Computed values

At the r2SCAN-L level, SrMgSn2Se4 (space group Cmmm) (biaxially strained by +1.5% in the (100) plane) shows a ΔE vs. the undeformed cell of 3.028 meV atom⁻¹ and a mean biaxial stress (tension positive) of 1.282 GPa. At the DFT-PBEsol level, ZnHg2SSe2 (space group P3m1) shows a formation energy of -0.18 eV atom⁻¹. According to WC, La2NiGa10 (space group I4/mmm) (+3% biaxial strain in the (100) plane) has a mean density of states in a window of roughly ±0.4 eV centred on EF of 0.296 states/eV per atom. At the DFT-PBEsol level, ZrPt3 (space group I4/mmm) (at the lattice parameters of ZrAl3) shows a bulk modulus of 164 GPa. At the HSE06+D3 level, La2Te2S (space group R-3m) (biaxially strained by +3% in the (0001) plane, cell otherwise fixed) shows a calculated energy band gap of 1.96 eV. According to LC-ωPBE, PbCd3S4 (space group Pm) (biaxially strained by +1.5% in the (001) plane) has a calculated lowest direct band-gap energy E_dir of 7.159 eV. According to DSH, SiC2N4 (space group Pn-3m) (biaxially strained by +3% in the (001) plane) (remark: doubtful: the step to a band edge, which was taken from another method's bands, may not hold here) has a calculated energy band gap of 7.49 eV. According to DFT-HSE06, Ba2GeSe2S2 (space group P21/m) (at the lattice parameters of Ba2SiSe2S2) has a mean nearest-neighbour (NN) spacing of 2.506 Å and an average nearest-neighbor distance at the 4-coordinate Ge site of 2.271 Å. At the DFT-r2SCAN level, La2Cu2Se5 (space group P42/m) shows a mean density of states in a window of roughly ±0.4 eV centred on EF of 0.314 states/eV per atom. At the PET-OMAD-S (machine-learned potential) level, Nb3Ga2 (space group P4/mbm) shows a mean atomic volume of 16.4 A^3/atom. In experiments on it, the volume is 16.77 Å³/atom (diffraction). According to DFT (LDA), BaFeO2H (space group P4/mmm) has a mean density of states in a window of roughly ±0.2 eV centred on EF of 0.412 states/eV per atom, a spin polarisation of the electronic states near the Fermi level of -44.50 % and a largest single-site spin moment (m_max) of 2.295 Bohr magnetons. According to PBEsol+SOC, MgNi2Te3 (space group P6322) (biaxially strained by +0.8% in the (0001) plane) has a mean atomic volume of 20.3 A^3/atom. At the SevenNet-l3i5+D3(BJ) (machine-learned potential) level, Zn3SiO2F6 (space group P-3m1) shows a formation energy of -2.32 eV atom⁻¹. At the DFT-r2SCAN level, CuHfO3 (space group R-3) shows a calculated energy band gap of 0.00 eV. At the DFT (LDA) level, CO2 (space group Fm-3m) (pressure: 6 GPa) shows a mean density of states in a window of roughly ±0.4 eV centred on EF of 0.603 states/eV per atom. At the DFT-HSE06 level, VBPO (space group P4/nmm) shows a magnetic moment per atom of 0.63 μ_B/atom. At the HSEsol+SOC level, C4H8N12S6 (space group P21/c) shows a calculated lowest direct band-gap energy E_dir of 1.141 eV. According to DFT-PBEsol, ordered Co3Si0.5Ge1.5 (space group Cm) has a mean atomic volume of 12.1 A^3/atom. At the DFT-HSE06 level, LaInHgS3 (space group Cmcm) (uniaxial strain ε = -0.5% along [100]) shows a calculated lowest direct band-gap energy E_dir of 1.591 eV. At the DFT-r2SCAN level, Zn7S3Se4 (space group Imm2) shows a mean atomic volume of 21.3 A^3/atom. At the GW (G0W0 from r2SCAN) level, Ca2HfTiO6 (space group I4/m) (+0.8% uniaxial strain along [100]) shows a calculated lowest direct band-gap energy E_dir of 4.871 eV. At the HSE06+D3 level, C2H6Cl5SeTa (space group Cmc21) (pressure: 2 GPa) shows a calculated energy band gap of 3.19 eV. At the DFT-HSE06 level, MgWN2 (space group P63/mmc) (+2% biaxial strain in the (0001) plane, other dimensions held) (remark: doubtful: two programs disagree under PBEsol) shows a CBM effective mass of 0.40 mₑ. According to PET-OMat-S (machine-learned potential), In5GaNAs5 (space group Cm) (remark: without LO-TO splitting) has a top zone-centre optical mode of 484 cm^-1. At the MACE-MPA-0 (machine-learned potential) level, SbGaO2Se (space group P4mm) (biaxially strained by +0.75% in the (001) plane) shows a mean atomic volume of 17.2 A^3/atom. According to WC, RhCuAl2 (space group P4/mmm) (remark: without LO-TO splitting) has a top zone-centre optical mode of 373 cm^-1. At the DFT-HSE06 level, CoNi8CuSn2 (space group P3m1) (remark: doubtful: the cell isn't fully relaxed) shows a calculated energy band gap of 0.00 eV. According to HISS, BaNi2Ge (space group P63/mmc) has a mean density of states in a window of roughly ±0.2 eV centred on EF of 0.593 states/eV per atom. At the DFT-PBEsol level, Co5Fe (space group Cmmm) shows a mean density of states in a window of roughly ±0.2 eV centred on EF of 0.996 states/eV per atom, a spin polarisation of the electronic states near the Fermi level of -64.31 % and a largest single-site spin moment (m_max) of 2.594 Bohr magnetons. At the DFT (LDA) level, K2CdSiTe4 (space group I-42m) (biaxially strained by +1% in the (110) plane) shows a calculated energy band gap of 1.05 eV. At the DFT-PBEsol level, Hf2TiGe (space group Cmcm) shows a calculated energy band gap of 0.00 eV. At the PET-MAD-S 1.6 (machine-learned potential) level, TaNbSe (space group Imma) (remark: doubtful: it includes the strain energy of another functional's geometry) shows a relative energy vs. the P4mm ordering with 54% heteroatomic pairs of 2.942 meV atom⁻¹.